DFT results

- rock-salt tantalum carbide in No. 225, under 12 GPa: PBEsol electron-phonon mass enhancement parameter λ 0.689, electron mean free path at 300 K 5.550 nm [measured: TaC (rock salt, Fm-3m) at ambient pressure: electron–phonon coupling constant = 0.65 (powder, by McMillan's formula, specific heat and Tc with McMillan formula)]
- beta-LiAl in Fd-3m, -2% uniaxial strain along [110]: r²SCAN electron-phonon mass enhancement parameter λ 0.229, electron mean free path at 300 K 15.10 nm
- AlB2-type scandium diboride, [11-20]–[1-100] shear strain: +0.75%: r²SCAN electron-phonon mass enhancement parameter λ 0.319, electron mean free path at 300 K 13.47 nm
- B2 WMo: r²SCAN electron-phonon mass enhancement parameter λ 0.344, electron mean free path at 300 K 14.58 nm
- molybdenum (Mo): r²SCAN electron-phonon mass enhancement parameter λ 0.420, electron mean free path at 300 K 13.27 nm [measured: electron–phonon coupling constant = 0.41 (by McMillan's formula, inverted McMillan formula from Tc and the Debye temperature)]
- fluorite-type PtGa2: r²SCAN electron-phonon mass enhancement parameter λ 0.684, electron mean free path at 300 K 8.045 nm
- body-centered cubic sodium, +0.5% (110) biaxial strain: PBEsol electron-phonon mass enhancement parameter λ 0.184, electron mean free path at 300 K 38.26 nm [measured: unstrained Na (Im-3m): electron–phonon coupling constant = 0.16 (empirical, from tunnelling, Tc and specific heat)]
- NaCl-type yttrium monosulfide: PBEsol (remark: doubtful) electron-phonon mass enhancement parameter λ 0.609
- CsCl-type RuTi: PBEsol electron-phonon mass enhancement parameter λ 0.140, electron mean free path at 300 K 34.07 nm
- cubic Zr3Hf in No. 221: PBEsol (remark: doubtful) electron-phonon mass enhancement parameter λ 1.211
- B2 AlRu in No. 221: PBEsol electron-phonon mass enhancement parameter λ 0.369, electron mean free path at 300 K 8.809 nm
- AuCu3-type ScGa3: r²SCAN (remark: doubtful) electron-phonon mass enhancement parameter λ 0.582 [measured: electron–phonon coupling constant = 0.45 (by McMillan's formula, inverted McMillan formula from Tc and the Debye temperature)]
- kotulskite (palladium monotelluride), under 3 GPa: PBEsol (remark: doubtful) electron-phonon mass enhancement parameter λ 0.626 [measured: PdTe (P63/mmc) at ambient pressure: electron–phonon coupling constant = 0.7 (polycrystal, by McMillan's formula, McMillan formula from Tc and a Debye temperature of 200 K)]
- tetragonal Zr2Ni in No. 140, under 6 GPa: PBEsol (remark: doubtful: the k-mesh, or the interpolation on it, may be too coarse) electron-phonon mass enhancement parameter λ 0.788
- β-brass (CuZn) in No. 221, under 8 GPa: r²SCAN electron-phonon mass enhancement parameter λ 0.253, electron mean free path at 300 K 21.79 nm
- fluorite-type PtSn2 in Fm-3m: PBEsol electron-phonon mass enhancement parameter λ 0.337, electron mean free path at 300 K 13.69 nm
- CaF2-type cobalt disilicide, under 2 GPa: PBEsol electron-phonon mass enhancement parameter λ 0.371, electron mean free path at 300 K 11.13 nm
- cubic Ti3AlB in No. 221, with the lattice vectors of Ti3AlC: r²SCAN electron-phonon mass enhancement parameter λ 0.374, electron mean free path at 300 K 3.676 nm
- rock-salt ScAs in Fm-3m, at 2 GPa: PBEsol electron-phonon mass enhancement parameter λ 0.116, electron mean free path at 300 K 28.84 nm
- Ag in Fm-3m, +3% shear strain between [001] and [110]: r²SCAN electron-phonon mass enhancement parameter λ 0.140, electron mean free path at 300 K 49.27 nm [measured: unstrained Ag (Fm-3m): electron–phonon coupling constant = 0.1 (empirical, from tunnelling, Tc and specific heat)]
- niobium (Nb): r²SCAN electron-phonon mass enhancement parameter λ 1.585, electron mean free path at 300 K 2.377 nm [measured: electron–phonon coupling constant = 0.97 (empirical, from tunnelling or Tc measurements)]
- NiSi2 in Fm-3m, at 10 GPa: PBEsol electron-phonon mass enhancement parameter λ 0.269, electron mean free path at 300 K 14.20 nm
- cubic titanium (Ti) in No. 225: r²SCAN electron-phonon mass enhancement parameter λ 1.134, electron mean free path at 300 K 1.700 nm [measured: Ti (P63/mmc): electron–phonon coupling constant = 0.38 (by McMillan's formula, from Tc and Debye temperature, mu* = 0.13)]
- rock-salt scandium antimonide in No. 225: PBEsol electron-phonon mass enhancement parameter λ 0.116, electron mean free path at 300 K 25.61 nm